Computed values

At the HSE level, BaIrRh2In4 intermetallic (#166) (remark: without LO-TO splitting) shows a highest phonon wavenumber at q = 0 (without LO–TO splitting) of 189 cm^-1.

At the MEAM (force field) level, Fe7Ni2 intermetallic (#162) (remark: without LO-TO splitting) shows a highest phonon wavenumber at q = 0 (without LO–TO splitting) of 251 cm^-1.

According to PET-OMat-S (machine-learned potential), CoPd4In intermetallic (#65) (remark: without LO-TO splitting) has a highest phonon wavenumber at q = 0 (without LO–TO splitting) of 200 cm^-1.

At the SevenNet-l3i5 (machine-learned potential) level, sodium yttrium indium iodide (NaYIn2I6) (#146) (remark: without LO-TO splitting) shows a highest phonon wavenumber at q = 0 (without LO–TO splitting) of 134 cm^-1.

According to GGA-PBEsol, ordered MgSnP1.5As0.5 (#5) (remark: without LO-TO splitting) has a highest phonon wavenumber at q = 0 (without LO–TO splitting) of 353 cm^-1.

At the MACE-MPA-0 (machine-learned potential) level, Sn3Pb3S2Te4 (Pm) (remark: without LO-TO splitting) shows a highest phonon wavenumber at q = 0 (without LO–TO splitting) of 187 cm^-1.

At the rVV10 level, HfSeSnTe3 (#6) (remark: without LO-TO splitting) shows a highest phonon wavenumber at q = 0 (without LO–TO splitting) of 192 cm^-1.

According to r2SCAN+D3(BJ), C16H6Cl2N4 (#14) (at 1 GPa) (remark: without LO-TO splitting) has a highest phonon wavenumber at q = 0 (without LO–TO splitting) of 3211 cm^-1.

According to MACE-MPA-0 (machine-learned potential), ordered BaCa2Si1.5Ge0.5O7 (#6) (remark: without LO-TO splitting) has a highest phonon wavenumber at q = 0 (without LO–TO splitting) of 927 cm^-1.

According to PET-OMat-S (machine-learned potential), Mg6S5Te (#146) (remark: without LO-TO splitting) has a highest phonon wavenumber at q = 0 (without LO–TO splitting) of 339 cm^-1.

According to PET-OMAD-S (machine-learned potential), barium niobium arsenide (BaNbAs2) (#166) (remark: without LO-TO splitting) has a highest phonon wavenumber at q = 0 (without LO–TO splitting) of 225 cm^-1.

According to GGA-PBEsol, Hf2Cu2PbSiAs2 (P-4m2) (remark: without LO-TO splitting) has a highest phonon wavenumber at q = 0 (without LO–TO splitting) of 323 cm^-1.

At the SevenNet-l3i5 (machine-learned potential) level, Ti5NbIr6 intermetallic (#71) (remark: without LO-TO splitting) shows a highest phonon wavenumber at q = 0 (without LO–TO splitting) of 231 cm^-1.

At the r2SCAN+D3(BJ) level, CClN (#107) (remark: without LO-TO splitting) shows a highest phonon wavenumber at q = 0 (without LO–TO splitting) of 2253 cm^-1. Experiment gives CClN (Pmmn) a highest zone-centre phonon of 2210 cm⁻¹ (polycrystal, 78 K, Raman).

According to PET-MAD-S 1.6 (machine-learned potential), TaV2C2 (Immm) (remark: without LO-TO splitting) has a highest phonon wavenumber at q = 0 (without LO–TO splitting) of 707 cm^-1.

At the SevenNet-l3i5 (machine-learned potential) level, CPTa3 (#63) (remark: without LO-TO splitting) shows a highest phonon wavenumber at q = 0 (without LO–TO splitting) of 654 cm^-1.

According to PET-OMAD-S (machine-learned potential), Y3Rh2CuIn3 intermetallic (#189) (remark: without LO-TO splitting) has a highest phonon wavenumber at q = 0 (without LO–TO splitting) of 187 cm^-1.

According to r²SCAN, LuNi6Se8 (Fm-3m) (remark: without LO-TO splitting) has a highest phonon wavenumber at q = 0 (without LO–TO splitting) of 271 cm^-1.

According to r²SCAN, ordered LaLiSi0.25Ge0.75 (#5) (remark: without LO-TO splitting) has a highest phonon wavenumber at q = 0 (without LO–TO splitting) of 481 cm^-1.

According to SevenNet-0 (machine-learned potential), La3Zn2Ga4 intermetallic (#12) (remark: without LO-TO splitting) has a highest phonon wavenumber at q = 0 (without LO–TO splitting) of 175 cm^-1.

According to EAM (force field), Fe5PdNi6 intermetallic (#65) (remark: without LO-TO splitting) has a highest phonon wavenumber at q = 0 (without LO–TO splitting) of 290 cm^-1.

According to PET-OMAD-S (machine-learned potential), Ge7STe6 (#166) (remark: without LO-TO splitting) has a highest phonon wavenumber at q = 0 (without LO–TO splitting) of 196 cm^-1.

According to PET-MAD-S 1.6+D3(BJ) (machine-learned potential), C6H22Br4N2Sn (P-1) (at 3 GPa) (remark: without LO-TO splitting) has a highest phonon wavenumber at q = 0 (without LO–TO splitting) of 3248 cm^-1.

At the GGA-PBEsol level, Nb3Co2Cu intermetallic (#123) (remark: without LO-TO splitting) shows a highest phonon wavenumber at q = 0 (without LO–TO splitting) of 240 cm^-1.